PBE+U predicts that Gd2EuPd9As6 (space group C2/m) has an enthalpy of formation of -0.77 eV/atom.
DFT (PBEsol) predicts that an isolated sheet of LaYTe6 (+1.5% biaxial strain in its plane) has an E_strain of 6.104 meV per atom and an average in-plane stress (tensile positive) of 2.653 N/m.
TPSS predicts that ordered Cd0.25Hg0.25Zn0.5S (space group Cm) (-3% biaxial strain in the (100) plane) has a direction-averaged hole mass mh (harmonic mean) of 0.328 m_e.
DFT-LDA predicts that Al4PAs3 (space group Cm) (on the lattice of Ga4PAs3) has a direction-averaged hole mass mh (harmonic mean) of 0.339 m_e.
DFT (PBEsol) gives rutile-type WO2 (-1.2% biaxial strain in the (001) plane) a cell length a of 4.907 Å, a cell parameter along the c axis of 2.698 Å, a mass per unit volume of 11.03 g/cm3, an average distance from each atom to its closest neighbor of 1.951 Å, a smallest first-neighbour distance of oxygen of 1.951 Å and a distance from O to its farthest first-shell neighbor of 2.032 Å. In experiments on unstrained WO2 (δ, P21/c), the density is 10.82 g/cm³ (theoretical (X-ray) density).
DFT (PBE) gives K2TaNbO6 (space group P4mm) (+0.8% biaxial strain in the (001) plane) a (001) out-of-plane strain of -0.891 %.
DFT (PBEsol) gives ordered ZnS0.5Se0.25Te0.25 (space group Pmm2) (-1% biaxial strain in the (010) plane) a V/N of 21.8 Å³/atom.
DFT (PBEsol) predicts that ScLuO3 (space group P3m1) (remark: doubtful) has a direction-averaged hole mass mh (harmonic mean) of 0.774 m_e.
PBE+D3(BJ) gives BiSbSeTe2 (space group R3m) a cell length a of 4.244 Å, a cell parameter along the c axis of 29.51 Å, a mass per unit volume of 7.197 g/cm3 and an average distance from each atom to its closest neighbor of 3.018 Å.
PET-OMAD-S (machine-learned potential) gives an isolated sheet of WPCl (+4% biaxial strain in its plane) (remark: without LO-TO splitting) a highest Γ-point phonon frequency of 374 cm⁻¹.
PET-OMat-S (machine-learned potential) predicts that Al4Cr3C6 (space group R-3m) has a lowest Γ-point phonon frequency excluding acoustic modes (imaginary reported as negative) of 97.63 cm⁻¹.
HSE06@PBE gives Ba2BiTaS6 (space group Fm-3m) (at 2 GPa) a calculated VBM–CBM gap of 1.88 eV.
DFT (PBEsol) predicts that ordered CuIn0.75Ga0.25O2 (space group P2/m) (+2% uniaxial strain along [100]) has a V/N of 13.1 Å³/atom.
rVV10 predicts that PaOBr3 (space group C2/m) has a V/N of 29.0 Å³/atom. In experiments on it, the volume is 27.98 Å³/atom (diffraction).
r2SCAN meta-GGA gives ordered V5Sn1.5Si1.5 (space group P-62m) (-3.6% biaxial strain in the (10-10) plane, other dimensions held) an electronic density of states near the Fermi level (within about 0.4 eV) of 0.715 states/eV per atom and a half-trace of the in-plane stress tensor (compression negative) of -15.88 GPa.
DFT (PBEsol) predicts that FeGa2Te4 (space group P-42m) (at 6 GPa) has an electronic density of states near the Fermi level (within about 0.4 eV) of 0.510 states/eV per atom and a largest atomic spin magnetic moment of 2.732 μB.
rSCAN gives AuBi (space group P4/mmm) an electronic density of states near the Fermi level (within about 0.4 eV) of 0.409 states/eV per atom.
vdW-DF-cx predicts that ordered Sn0.75Si0.25O2 (space group R-3) (+1% uniaxial strain along [11-20]) has a V/N of 10.5 Å³/atom.
DFT (PBE) predicts that cubic Li3Bi (space group Fm-3m) (-1.2% biaxial strain in the (001) plane) has an average electron effective mass of 0.35 m_e.
MS2 predicts that an isolated sheet of MoSSe (+1.6% uniaxial strain in its plane, at right angles to a shortest lattice vector) (remark: doubtful) has an electron affinity (EA) of 4.52 eV.
PET-OMat-S+D3(BJ) (machine-learned potential) gives Sb2Se2Te (space group R3m) (-2% biaxial strain in the (0001) plane) a V/N of 27.7 Å³/atom. Experiment gives unstrained Sb2Se2Te (R3m) a volume of 28.79 Å³/atom (diffraction).
DFT-LDA predicts that an isolated sheet of ordered InSe0.75S0.25 has a direction-averaged hole mass mh (harmonic mean) of 4.187 m_e.
DFT (PBE) gives MoFeB (space group Fmmm) (+3% biaxial strain in the (001) plane, other dimensions held) an electronic density of states near the Fermi level (within about 0.4 eV) of 0.681 states/eV per atom, a largest atomic spin magnetic moment of 2.204 μB, an E_strain of 29.47 meV per atom and a half-trace of the in-plane stress tensor (compression negative) of 13.63 GPa.
DFT (PBE) predicts that YSi2TaO8 (space group I-4m2) (-1% uniaxial strain along [100]) has a V/N of 11.2 Å³/atom.
r2SCAN meta-GGA gives hexagonal close-packed La an electronic density of states near the Fermi level (within about 0.2 eV) of 1.811 states/eV per atom.
MACE-MPA-0 (machine-learned potential) predicts that Co3NiCu2 (space group Cm) (remark: without LO-TO splitting) has a highest Γ-point phonon frequency of 271 cm⁻¹.
MACE-MPA-0 (machine-learned potential) predicts that Pb2GeTe3 (space group P3m1) (remark: doubtful; without LO-TO splitting) has a highest Γ-point phonon frequency of 154 cm⁻¹.
DFT (PBEsol) gives Ge3SiC (space group R3m) (-3% uniaxial strain along [0001], other dimensions held) an average distance from each atom to its closest neighbor of 2.141 Å, a smallest first-neighbour distance of germanium of 1.957 Å and a distance from Ge to its farthest first-shell neighbor of 2.387 Å.
Stillinger-Weber (force field) predicts that Hg3Zn5Se8 (space group Pm) (+2% biaxial strain in the (001) plane) has an E_strain of 6.935 meV per atom and a half-trace of the in-plane stress tensor (compression negative) of 2.229 GPa.
PET-OMat-S (machine-learned potential) gives Rb2Bi3 (space group Fmmm) a G_VRH of 6.37 GPa, a Young's modulus (Voigt–Reuss–Hill average) of 17.09 GPa, a VRH Poisson's ratio of 0.340, a longitudinal sound velocity vl (polycrystalline) of 2.087 km/s, an isotropic aggregate VS of 1.027 km/s and a Debye temperature derived from elastic moduli of 97.35 K.
DFT-LDA predicts that TaSiC2 (space group Pmm2) has a V/N of 11.3 Å³/atom.
MACE-MPA-0 (machine-learned potential) predicts that LaBiAl2O6 (space group R32) (+1% biaxial strain in the (0001) plane) has an E_strain of 2.790 meV per atom and a half-trace of the in-plane stress tensor (compression negative) of 3.921 GPa.